Simulation summary

According to MACE-MPA-0 (machine-learned potential), TiVO4 (010) (Cmmm) (film 9.8 angstroms in thickness) has a surface energy σ of 0.42 J/m². According to LDA, C11b Ti2Pd (110) (film 11.0 angstroms in thickness) has a work function Φ of 3.91 eV. According to HSE06@PBE, BaSrF4 (R-3m) has a theoretical minimum direct energy gap of 8.638 eV. At the MACE-MPA-0 (machine-learned potential) level, a neutral missing nitrogen atom in Zr3N4 (I-43d) (28-atom host supercell, N-rich regime) shows a formation energy E_f of 3.41 eV. At the LDA level, a neutral arsenic-on-indium antisite defect (next to 1 As and 5 Br) in a sheet of Bi2In2As3Br3 (20-atom supercell) (remark: doubtful) shows a CBM depth below vacuum of 5.25 eV. At the PBE level, cubic AlAs (110) (film 6.1 angstroms in thickness) shows an average distance from each atom to its closest neighbor of 2.467 Å, a slab thickness between the outermost nuclei of 4.503 Å and a minimum nearest-neighbour distance of 2.451 Å. At the r²SCAN level, SnSi2CGe2 (Cm) shows an average bond length from Sn to its 2 closest atoms of 2.313 Å. According to PBE, zincblende GaBi (110) (film 11.4 angstroms in thickness) (remark: doubtful) has a density of electronic states g(E) within roughly 0.2 eV on either side of the Fermi level of 0.060 states/eV per atom. At the rVV10 level, an isolated sheet of GeSb2Se2Te2 (Cm) (1 ML) (remark: doubtful) shows an ionisation energy of 5.94 eV. At the PBEsol level, magnesium-site copper in rutile MgF2 (P4_2/mnm) (biaxial ε∥ = -2.4% on (001), doping level 1/8) shows a lattice parameter along the a axis of 4.514 Å, a unit-cell edge length c of 3.128 Å, an average of the 6 shortest interatomic distances from the doping site of 2.014 Å and a lattice volume change on a per-atom basis of 0.685 %. At the PBEsol level, a neutral gallium-on-phosphorus antisite defect (site 3 of 4) in Ga3Al2P4As (Cm) (30-atom supercell) shows a mean outward displacement of first-shell atoms from the defect site of 0.083 Å and a maximum host-atom displacement Δr_max of 0.129 Å. According to PBEsol, Ag2CuAl2 (010) (Immm) (film 5.9 angstroms in thickness) has a surface energy σ of 1.46 J/m². At the HSE06 level, cubic perovskite RbZnF3 shows a theoretical band gap of 6.04 eV. At the PBE level, a neutral missing silicon atom (4-fold site) in GeSi5N8 (R-3m) (vs. pure elements, 28 atoms/cell) (remark: doubtful: it includes the strain energy of another functional's geometry) shows a formation energy E_f of 9.75 eV. According to PW91, RbKCl2 (110) (P4/mmm) (film 12.5 angstroms in thickness) has an ionisation energy of 6.05 eV. At the vdW-DF-cx level, an isolated sheet of AlCl3 (C2/m) (2 ML) shows an ionisation energy of 7.73 eV. According to HSE03, Y2ScInN4 (010) (C2/m) (film 6.7 angstroms in thickness) has a CBM depth below vacuum of 2.44 eV. According to PBEsol, Ni2In3 (P-3m1) has a volume per atom of 17.2 Å³ per atom. As measured, it has a volume of 17.65 Å³/atom (diffraction). At the HSE06@PBE level, CaSeO3 (110) (Pnma) (film 5.2 angstroms in thickness) shows a theoretical band gap of 6.01 eV. According to r²SCAN+D3(BJ), an isolated sheet of Sn3SSe5 (Cm) (4 ML) (remark: doubtful) has a CBM depth below vacuum of 5.18 eV. According to PBE, HfMoPb2S4 (P-6m2) has a density of electronic states g(E) within roughly 0.4 eV on either side of the Fermi level of 0.488 states/eV per atom. According to PBEsol, MgCdZn3Se5 (100) (Imm2) (film 4.1 angstroms in thickness) has a surface energy σ of 0.34 J/m². At the r²SCAN level, RuCu2Al6 (10-10) (P-3m1) (film 10.6 angstroms in thickness) (remark: doubtful: it includes the strain energy of another functional's geometry) shows a surface energy σ of 1.65 J/m². At the PBE level, ZrGe2Si3N8 (C2/m) shows a ΔHf of -0.44 eV per atom.